DFT results

Formula	Symmetry	Method	Remark	Result	observed
Ag5YS4	Immm, no. 71	r²SCAN	elastically unstable	mass per unit volume 5.97 g/cm^3	-
GaInCu2Te2Se2	C2, no. 5	r²SCAN+rVV10	-	avg. Bader vol. (Cu) 16.2 Å³; avg. Bader vol. (In) 22.4 Å³; avg. Bader vol. (Ga) 16.6 Å³; avg. Bader vol. (Te) 36.3 Å³; avg. Bader vol. (Se) 30.2 Å³	-
Ni4Y2GeSi3	P-4m2, no. 115	r²SCAN	-	4p-projected electron count per Ge site in the occupied bands 3.0; occupied Ge 4p band center relative to the Fermi level -4.12 eV; 3p-projected electron count per Si site in the occupied bands 3.1; occupied Si 3p band center relative to the Fermi level -3.57 eV	-
TaMgSrBaO6	F-43m, no. 216	r²SCAN	-	CIE L* 30; a* coordinate in CIELAB color space -3; CIE b* -10; colour coordinate C* (CIELAB) 10	-
NbTa6	R-3, no. 148	r²SCAN	-	shear modulus 62.0 GPa; Young modulus 168 GPa; Poisson's ratio ν 0.36; mass per unit volume 15.5 g/cm^3; bulk modulus 198 GPa; AU 0.03	-
CsTbTe2	P63/mmc	r²SCAN+rVV10 shifted to the HSE06 gap	4f levels left out	calculated absorption onset energy minus bandgap 0.85 eV; direct-transition absorption onset at α = 10 × 10⁴ cm⁻¹ 2.89 eV; α_dir(589 nm) 0.00 per μm; η_max of an ideal 0.5 μm thick solar cell (direct transitions only) 4.9 %	-
Na2TiSi4O11	I4/m	r²SCAN	-	3d-projected electron count per Ti site in the occupied bands 1.9; titanium 3d band centre (filled states only, valence band top at zero) -3.13 eV; 3p-projected electron count per Si site in the occupied bands 0.9; silicon 3p band centre (filled states only, valence band top at zero) -5.50 eV; 2p-projected electron count per O site in the occupied bands 5.1; oxygen 2p band centre (filled states only, valence band top at zero) -3.38 eV	-
α-ThSi2-type calcium disilicide	-	r²SCAN	-	mean atomic volume 20.4 Å³/atom	CaSi2 (P-3m1): volume = 22.25 Å³/atom (diffraction)
AuCaBaSi3	Fmmm, no. 69	r²SCAN	-	ρλ figure of merit along the worst transport axis 157 ×10⁻¹⁶ Ω m²	-
Zr4SnC2Bi	P-6m2	r²SCAN	-	calculated band gap 0.00 eV	-
CsAuAmSe3	Cmcm	r²SCAN+rVV10	-	5p-projected electron count per Cs site in the occupied bands 6.0; occupied Cs 5p band center relative to the Fermi level -8.37 eV; 5d-projected electron count per Au site in the occupied bands 9.5; occupied Au 5d band center relative to the Fermi level -3.91 eV; 6d-projected electron count per Am site in the occupied bands 2.3; 5f-projected electron count per Am site in the occupied bands 6.4	-
Ga7Fe9O24	P1, no. 1	r²SCAN+U	-	effective mass of holes at an angle of 2° to [01−1] 2.2 m0; effective mass of holes at 2° to the a-axis 6.7 m0	-